{"formula": "tetragonal VCrPt2", "sg": "#123", "case": "superlattice with 1/1 periodicity", "xc": "GGA-PBEsol", "cell volume per atom [Å³ per atom]": 13.5}
{"formula": "bcc W", "xc": "r²SCAN", "cell volume per atom [Å³ per atom]": 15.9, "expt.": "volume = 15.85 Å³/atom (298 K, diffraction)"}
{"formula": "NiAs-type AlAs", "sg": "P63/mmc", "xc": "PET-MAD-S 1.6 (machine-learned potential)", "cell volume per atom [Å³ per atom]": 18.2, "expt.": "AlAs (F-43m): volume = 22.67 Å³/atom (diffraction)"}
{"formula": "orthorhombic Pt3Rh3Mg4In2", "sg": "#51", "case": "superlattice with 2/2 periodicity", "xc": "GGA-PBEsol", "cell volume per atom [Å³ per atom]": 15.5}
{"formula": "tetragonal SrPtSnSiGe", "sg": "#99", "case": "superlattice with 1/1 periodicity", "xc": "HSEsol", "cell volume per atom [Å³ per atom]": 20.9}
{"formula": "monoclinic RaN2", "sg": "#15", "xc": "r²SCAN", "cell volume per atom [Å³ per atom]": 20.2}
{"formula": "L12 ZrIr3", "sg": "Pm-3m", "xc": "MACE-MPA-0 (machine-learned potential)", "cell volume per atom [Å³ per atom]": 15.9, "expt.": "volume = 15.33 Å³/atom (diffraction)"}
{"formula": "orthorhombic Ag2SiSTe2", "sg": "#36", "xc": "r²SCAN", "cell volume per atom [Å³ per atom]": 26.9}
{"formula": "rhombohedral NaLiPbGeBr3Cl3", "sg": "#146", "case": "superlattice with 1/1 periodicity", "xc": "GGA-PBEsol", "cell volume per atom [Å³ per atom]": 27.0}
{"formula": "tetragonal YZn2AlGa", "sg": "#129", "case": "superlattice with 1/1 periodicity", "xc": "GGA-PBEsol", "cell volume per atom [Å³ per atom]": 17.7}
{"formula": "rhombohedral Ta3Nb3GaPt", "sg": "#146", "case": "superlattice with 1/1 periodicity", "xc": "GGA-PBEsol", "cell volume per atom [Å³ per atom]": 16.9}
{"formula": "tetragonal WNi3", "sg": "#123", "xc": "OFR2", "cell volume per atom [Å³ per atom]": 11.7}